Simulation summary

PET-OMAD-S (machine-learned potential) predicts that trigonal TiTa₇Al₂C₆ (P3m1, No. 156) (-1.5% biaxial strain in the (0001) plane) has a volume of 12.3 Å^3/atom. PET-OMat-S (machine-learned potential) predicts that orthorhombic ZnSiN2 (Pna21) (at 5 GPa) has a volume of 10.3 Å^3/atom. DFT (PBE) predicts that trigonal HfO₂ (P3₂21, No. 154) has a volume of 24.5 Å^3/atom. As measured, HfO2 (P21/c) has a volume of 11.53 Å³/atom (diffraction). DFT (PBEsol) gives tetragonal NaSbO₂ (P4mm, No. 99) (-2% biaxial strain in the (110) plane) (remark: doubtful) a volume of 14.4 Å^3/atom. DFT (PBE) gives orthorhombic MnAl₆ (Cmcm, No. 63) a volume of 15.3 Å^3/atom. Tersoff (force field) predicts that monoclinic GeSi₂ (C2/m, No. 12) (+1.5% uniaxial strain along [100]) has a volume of 21.0 Å^3/atom. DFT (r2SCAN) gives AlN (F-43m) (-2% biaxial strain in the (111) plane) a volume of 10.1 Å^3/atom. In the lab, unstrained AlN (P63mc) shows a volume of 10.43 Å³/atom (diffraction). r²SCAN+D3(BJ) gives YPaO4 (I41/amd) a volume of 12.8 Å^3/atom. DFT (PBEsol) gives VTaHfC3 (P3m1) a volume of 10.6 Å^3/atom. DFT (r2SCAN) predicts that CdZnSe2 (P3m1) has a volume of 25.7 Å^3/atom. PW91 predicts that orthorhombic YLiTi₂O₆ (Pmn2₁, No. 31) has a volume of 11.0 Å^3/atom. DFT (PBEsol) gives orthorhombic InGa₂N₂Sb (Imm2, No. 44) (-2% biaxial strain in the (001) plane) a volume of 16.6 Å^3/atom. rev-vdW-DF2 predicts that SbBN2 (P3m1) has a volume of 13.0 Å^3/atom. DFT (PBEsol) gives monoclinic TiIrCo₂Si₄ (Pm, No. 6) (at 12 GPa) a volume of 11.7 Å^3/atom. PBE+D3+SOC predicts that AlSb has a volume of 29.9 Å^3/atom. Experimentally, it has a volume of 28.86 Å³/atom (diffraction). MEAM (force field) gives MnFe4Co3 (Pm) (-1% uniaxial strain along [001]) a volume of 11.6 Å^3/atom. GFN1-xTB (tight binding) gives monoclinic Ga₅P₂As₂Sb (Cm, No. 8) (-1.5% biaxial strain in the (001) plane) a volume of 23.8 Å^3/atom. SevenNet-l3i5 (machine-learned potential) predicts that tetragonal LaCo₂As₂ (I4/mmm, No. 139) has a volume of 17.4 Å^3/atom. Measurements on LaCo2As2 (I4/mmm) find a volume of 17.21 Å³/atom (298 K, diffraction). DFT (PBE) predicts that Zr4CoAs (P4/mcc) has a volume of 19.4 Å^3/atom. DFT (PBEsol) predicts that rhombohedral Zr₂Fe₂AsI (R3m, No. 160) has a volume of 17.4 Å^3/atom. PW91 gives Ti₂InC MAX phase (at 3 GPa) a volume of 14.9 Å^3/atom. SevenNet-0 (machine-learned potential) gives monoclinic Ta₆O₁₃ (C2/m, No. 12) (+1.6% biaxial strain in the (001) plane) a volume of 13.8 Å^3/atom. rigid-ion Morse (force field) gives tetragonal BaTiO3 (P4mm) (at 5 GPa) (remark: doubtful) a volume of 12.5 Å^3/atom. Experimentally, BaTiO3 (P4mm) at ambient pressure has a volume of 12.81 Å³/atom (298 K, diffraction). PET-OMAD-S (machine-learned potential) gives monoclinic PbBi (C2/m, No. 12) (-0.8% biaxial strain in the (001) plane) (remark: doubtful: it relaxed to a cell whose proportions differ from the given one's by over 8%) a volume of 32.7 Å^3/atom.